DFT results

compound & symmetry & case & experiment & functional & remark & result \\
\hline
orthorhombic Ag2 Pd5 Pt1 & Immm & - & - & PET-MAD-S 1.6 (machine-learned potential) & - & G$_{Hill}$ 50.88 GPa; isotropic Young's modulus in the Voigt–Reuss–Hill (VRH) scheme 138.0 GPa; maximum zone-centre vibrational frequency of the computational cell 219.6 cm⁻¹; energy relative to the composition-weighted average of Pd$_3$Ag and Pt$_3$Ag in their Cmmm forms -24.07 meV/atom; Hill-averaged Poisson ratio 0.356; longitudinal wave velocity of the polycrystalline aggregate 4.242 km s⁻¹ \\
orthorhombic In1 N3 Sc1 Y1 & Imm2 & -1.5% equibiaxial strain in (001) & - & RS-DDH & - & calculated direct band gap 2.279 eV \\
monoclinic Bi1 La1 Na2 Se4 & P2/m & - & - & B3PW91 & - & atomic volume 28 Å3/atom \\
ZrSi5C4Ge2 & P3m1 & - & - & DFT-HSE06 & - & near-Fermi-level density of states (DOS, window half-width ≈ 0.4 eV) 0.195 states/eV per atom \\
tetragonal Mn1 Ru2 Ti1 & P4/mmm & - & - & AM05 & doubtful: it includes the strain energy of another functional's geometry & formation enthalpy -0.3 eV/atom \\
monoclinic Al1 In1 Se3 & C2/m & at 1.5 gigapascals & - & vdW-DF-cx & - & calculated direct band gap 0.441 eV \\
hexagonal Ir1 K1 Te2 & P6$_3$/mmc & - & - & MACE-MPA-0+D3(BJ) (machine-learned potential) & without LO-TO splitting & highest-frequency Γ mode without LO–TO splitting 181 cm⁻¹ \\
WPt2In & P4/mmm & - & - & DFT (LDA) & - & formation enthalpy -0.3 eV/atom \\
NbTe2 & R3m & - & - & rVV10 & - & lowest optical phonon frequency at Γ (imaginary shown as negative) 92.49 cm⁻¹ \\
rhombohedral Ag3 Au3 O4 & R$\bar{3}$m & - & - & PBEsol+SOC & - & near-Fermi-level density of states (DOS, window half-width ≈ 0.2 eV) 0.705 states/eV per atom \\
Cu2TeF6 & R-3 & - & - & PET-MAD-S 1.6+D3(BJ) (machine-learned potential) & - & atomic volume 12 Å3/atom \\
tetragonal Ga5 La1 Ni1 & P4/mmm & - & - & DFT (LDA) & - & calculated band-gap energy 0.0 eV \\
cubic Hg1 K2 Te1 & Fm$\bar{3}$m & - & - & DD-PBE0 & - & calculated band-gap energy 2.5 eV \\
orthorhombic Ag1 Au1 Sn1 & Imm2 & - & - & DFT-r2SCAN & - & formation enthalpy 0.0 eV/atom \\
tetragonal Ge1 Li2 Se4 Zn1 & I$\bar{4}$2m & - & Ge1 Li2 Se4 Zn1 (monoclinic, Pc): band gap = 1.86 eV & DFT-HSE06 & - & calculated direct band gap 2.283 eV \\
PtSb2 & Pnnm & - & PtSb2 (Pa-3): highest zone-centre phonon = 202 cm⁻¹ (single crystal, 295 K, far-infrared reflectivity) & PET-OMAD-S (machine-learned potential) & without LO-TO splitting & highest-frequency Γ mode without LO–TO splitting 196 cm⁻¹ \\
orthorhombic Lu3 P6 Y1 Zr2 & Amm2 & - & - & LDA (VWN) & - & near-Fermi-level density of states (DOS, window half-width ≈ 0.4 eV) 0.277 states/eV per atom \\
rhombohedral Cu5 Rh1 & R32 & - & - & PET-OMAD-S (machine-learned potential) & - & lowest optical phonon frequency at Γ (imaginary shown as negative) 99.73 cm⁻¹ \\
trigonal Hf1 S3 Se3 Zr2 & P3m1 & - & - & HSE06+D3(BJ) & - & lowest optical phonon frequency at Γ (imaginary shown as negative) 25.42 cm⁻¹ \\
trigonal boron monoselenide & P$\bar{3}$m1 & fixed BS cell & - & r2SCAN+D3(BJ) & - & calculated band-gap energy 2.1 eV \\
tetragonal Ag4 Ca1 Zn2 & I4/mmm & - & - & N12 & - & near-Fermi-level density of states (DOS, window half-width ≈ 0.2 eV) 0.360 states/eV per atom \\
ZnSnCl6 & R-3 & - & - & PET-MAD-S 1.6+D3(BJ) (machine-learned potential) & - & elastic stiffness c44 24.58 GPa; Hill-averaged Poisson ratio 0.254; longitudinal wave velocity of the polycrystalline aggregate 4.366 km s⁻¹; aggregate shear-wave velocity V$_S$ 2.508 km s⁻¹; elastic-constant Debye temperature T$_D$ 294.3 K \\
monoclinic Br2 S2 Zr1 & C2/m & +1% equibiaxial strain in (001) & - & BEEF-vdW & - & atomic volume 29 Å3/atom \\
Pd8Al & I4/mmm & - & - & optPBE-vdW & - & formation enthalpy -0.3 eV/atom \\